[HSE06@PBE] MoSe2, free-standing 2D crystal, ε_biax = -1% in plane: computed smallest valence-to-conduction band gap at the same k-point = 2.223 eV
[DFT (PBE)] ScNi6AsP3 (P-6m2), uniaxial strain ∥ [0001]: +2.4%, transverse dimensions constant: density of states within about 0.4 eV of the Fermi energy = 0.579 states/eV per atom, ΔE vs. the undeformed cell = 5.067 meV per atom, σ (uniaxial, tension positive) = 5.555 GPa
[WC] HfZrO4 (I41/a), +2.4% axial strain in the [001] direction: computed E_g = 4.25 eV
[MACE-MPA-0 (machine-learned potential)] InSn (P63/mmc), -0.5% biaxial strain in the (11-20) plane: ΔE vs. the undeformed cell = 0.085 meV per atom, mean in-plane normal stress in the tension-positive convention = -0.094 GPa
[HSE06@PBE] AuAlCl4 (C2/m), pressure: 4 GPa: computed smallest valence-to-conduction band gap at the same k-point = 3.097 eV
[r2SCAN meta-GGA] Pt4GeSi3 (Cmc21), biaxial ε_∥ = +1%, (001) plane: d_max from Pt to its first coordination shell = 3.072 angstrom, (001) out-of-plane strain = -0.936 %
[DFT (PBE)] Hf4NbN5 (I4/mmm): unit-cell parameter a = 3.186 angstrom, cell length c = 22.65 angstrom, crystallographic density D_x = 12.66 g/cm3, average nearest-neighbor distance = 2.236 angstrom, minimum first-shell coordination distance d_min of N = 2.194 angstrom, d_max from N to its first coordination shell = 2.289 angstrom
[DFT (PBE)] CePdGa6 (P4/mmm): atomic volume = 19.2 Å³/atom
[rigid-ion Morse (force field)] Ba3ZrTi2O9 (P-3m1), +4.5% shear strain between [0001] and [1-100]: ΔE vs. the undeformed cell = 6.888 meV per atom, tangential stress = 3.675 GPa
[DFT (PBEsol)] NaInClBr (P4mm): ΔE_f = -1.16 eV/atom
[DFT (PBE)] Al (Fm-3m), -2.4% biaxial strain in the (110) plane: total density of states (TDOS) at E_F = 0.399 states/eV per atom, mean Fermi velocity ⟨v_F⟩ = 14.72 10⁵ m/s, ΔE vs. the undeformed cell = 5.374 meV per atom, mean in-plane normal stress in the tension-positive convention = -2.684 GPa
[DFT (PBEsol)] 4H diamond (C) (P63/mmc), +0.8% axial strain in the [0001] direction: ΔE vs. the undeformed cell = 1.348 meV per atom, σ (uniaxial, tension positive) = 9.933 GPa
[MACE-MPA-0 (machine-learned potential)] Ga3Al4P7 (R3m), R3m order with 14% unlike pairs: total energy with respect to the R3m configuration with 43% unlike-atom pairs = -2.911 meV per atom
[DFT (PBE)] BN (P63/mmc): atomic volume = 5.5 Å³/atom [measured: BN (F-43m): volume 5.91 Å³/atom (diffraction)]
[rev-vdW-DF2] cubic ZrO2 (Fm-3m) (remark: without LO-TO splitting): maximum zone-center phonon frequency (no LO-TO splitting) = 562 cm-1 [measured: ZrO2 (monoclinic, P21/c): highest zone-centre phonon 753 cm⁻¹ (powder, Raman spectroscopy)]
[GFN1-xTB (tight binding)] W2S3Se (Cm), pressure: 2 GPa: hole effective mass m_h* harmonically averaged over directions = 0.558 m₀